tetragonal ZnPb$_{2}$N$_{2}$ (I4/mmm), P = 2.5 GPa by DFT (PBEsol) => length of lattice vector a 3.815 Å, unit-cell parameter c 11.83 Å, calculated density 9.796 g/cm^3, average nearest-neighbor distance 2.017 Å, ΔV/V -4.079 %
Ba5Ge3H (I4/mcm) by DFT (r2SCAN) => calculated bandgap 0.00 eV
monoclinic Zn$_{3}$MgO$_{4}$ (Pm), +0.75% equibiaxial strain in (010) by PBEsol+D3 => hole conductivity effective mass (directional harmonic mean) 0.630 m_e
orthorhombic PtPdS$_{2}$ (Pmm2) by PET-OMat-S (machine-learned potential) => formation energy per atom -0.42 eV per atom
rhombohedral PbNb$_{2}$O$_{6}$ (lead metaniobate) (R3) by GLLB-SC => calculated bandgap 4.78 eV
orthorhombic PdNi$_{2}$TaTi$_{2}$Ge$_{3}$ (Amm2) by rSCAN (remark: doubtful: the average over energy may be far from the value at the Fermi level itself, and can even change the other way) => DOS near E$_{F}$ (about ±0.2 eV) 0.472 states/eV per atom
W2MoSi6 (C222), +2% biaxial strain in the (001) plane by PET-OMAD-S (machine-learned potential) => total energy per atom referenced to zero strain 11.61 meV/atom, mean in-plane stress σ$_{∥}$ (positive = tensile) 6.701 GPa
cubic perovskite lanthanum aluminate, -1% equibiaxial strain in (001) by GW (G0W0 from PBE) => calculated bandgap 4.55 eV; vs expt.: unstrained LaAlO3 (perovskite, R-3c): band gap = 5.6 eV
MgIn2SiO6 (P-6m2), on the lattice of MgIn2GeO6 by DFT (PBE) => average nearest-neighbor distance 1.946 Å, ⟨d$_{NN}$⟩ (Si site, 5-fold coordination) 1.866 Å
tetragonal Ga$_{2}$InN$_{3}$ (I$\bar{4}$m2), +1% uniaxial deformation along [001] by PET-OMat-S (machine-learned potential) (remark: without LO-TO splitting) => maximum zone-center phonon frequency (no LO-TO splitting) 619 cm^-1
tetragonal ZnSn$_{2}$CuO$_{4}$ (P4/nmm) by DFT (LDA) => maximum spin magnetic moment on a single atom 0.002 Bohr magnetons
hexagonal Ni$_{12}$Y$_{2}$As$_{7}$ (P$\bar{6}$), biaxially strained by +2% in the (0001) plane, cell otherwise fixed by DFT (PBE) => DOS near E$_{F}$ (about ±0.4 eV) 0.645 states/eV per atom, total energy per atom referenced to zero strain 10.71 meV/atom, mean in-plane stress σ$_{∥}$ (positive = tensile) 6.037 GPa
cubic double perovskite MoZnSr$_{2}$O$_{6}$, biaxially strained by +2.25% in the (110) plane, cell otherwise fixed by DFT (PBEsol) => calculated bandgap 2.07 eV; vs expt.: unstrained MoZnSr2O6 (I4/m): band gap = 2.7 eV (powder, diffuse reflectance)
rhombohedral ScBN$_{2}$ (R3m) by PET-MAD-S 1.6 (machine-learned potential) (remark: without LO-TO splitting) => maximum zone-center phonon frequency (no LO-TO splitting) 1029 cm^-1
tetragonal GeScSbTe$_{4}$ (I$\bar{4}$m2), under uniaxial strain of +1.5% in the [001] direction, other dimensions fixed by DFT (PBE) => average nearest-neighbor distance 2.987 Å, distance from tellurium to the closest atom in its first coordination shell 2.951 Å, longest Te–X distance (X = first-shell neighbor) 3.085 Å
cubic perovskite FeRbF$_{3}$ by DFT (r2SCAN) (remark: not the ground state) => maximum spin magnetic moment on a single atom 3.666 Bohr magnetons; vs expt.: ordered moment = 4.3 μB (perovskite, for Fe, neutron diffraction)
tetragonal Ga$_{2}$Fe$_{3}$Mo$_{3}$C$_{2}$ (P$\bar{4}$m2) by DFT (r2SCAN) (remark: doubtful: it includes the strain energy of another functional's geometry) => formation energy per atom 0.10 eV per atom
tetragonal NiRuGdSi$_{2}$ (I$\bar{4}$m2), +0.75% uniaxial deformation along [001] by DFT (PBE) => avg. transverse strain ε$_{T}$ -0.204 %
Cu3Au-type Zn$_{3}$Ti, +1% uniaxial deformation along [110] by SevenNet-l3i5 (machine-learned potential) => total energy per atom referenced to zero strain 0.464 meV/atom, uniaxial tensile stress (negative in compression) 0.974 GPa
HfSiZr2O8 (I-42m) by DFT (PBE) => formation energy per atom -3.28 eV per atom
tetragonal FeZnO$_{2}$ (P4/mmm) by DFT (LDA) => net spin moment 1.00 μ_B/atom
HfMoN2 (P3m1) by WC => DOS near E$_{F}$ (about ±0.2 eV) 0.485 states/eV per atom
CdZnTe2 (P3m1), +0.8% uniaxial strain along [1-100] by SevenNet-l3i5 (machine-learned potential) => total energy per atom referenced to zero strain 0.243 meV/atom, uniaxial tensile stress (negative in compression) 0.296 GPa
TiTaVSi6 (P2), -1% biaxial strain in the (001) plane by DFT (r2SCAN) => DOS near E$_{F}$ (about ±0.2 eV) 0.266 states/eV per atom, total energy per atom referenced to zero strain 4.101 meV/atom, mean in-plane stress σ$_{∥}$ (positive = tensile) -4.808 GPa
WReO6 (P4/mmm), -3% biaxial strain in the (110) plane by PET-MAD-S 1.6 (machine-learned potential) => total energy per atom referenced to zero strain 34.91 meV/atom, mean in-plane stress σ$_{∥}$ (positive = tensile) -14.77 GPa
rhombohedral MoSnLi$_{2}$O$_{6}$ (R$\bar{3}$), biaxially strained by -4.5% in the (0001) plane, cell otherwise fixed by DFT (LDA) => lowest optical-branch frequency at the BZ center (negative for an imaginary mode) 176.8 cm^-1
rhombohedral Ti$_{4}$WC$_{5}$ (R$\bar{3}$m) by DFT (PBE) => length of lattice vector a 3.065 Å, unit-cell parameter c 37.72 Å, calculated density 7.068 g/cm^3, average nearest-neighbor distance 2.164 Å, distance from tungsten to the closest atom in its first coordination shell 2.174 Å, longest W–X distance (X = first-shell neighbor) 2.174 Å
TlPbI3 (Pm-3m) by DFT (PBE) => Hill shear modulus 5.83 GPa, Young's modulus E in the Hill approximation 15.60 GPa, c$_{11}$ 37.77 GPa, c$_{12}$ 5.09 GPa, c$_{44}$ 2.42 GPa
monoclinic YGaIn$_{2}$N$_{4}$ (Pm) by DFT (r2SCAN) => average electron effective mass 0.14 m_e
orthorhombic Si$_{2}$GeO$_{6}$ (C222), -2% equibiaxial strain in (100) by DFT (PBEsol) => longest Ge–X distance (X = first-shell neighbor) 1.727 Å, perpendicular strain ε$_{⊥}$ along the (100) normal 1.988 %
B2 cobalt aluminide by MACE-MPA-0 (machine-learned potential) => volume 11.6 A^3/atom
zinc-blende GaAs (F-43m), +3% shear strain between [110] and [001] by DFT (PBEsol) => lowest optical-branch frequency at the BZ center (negative for an imaginary mode) 258.9 cm^-1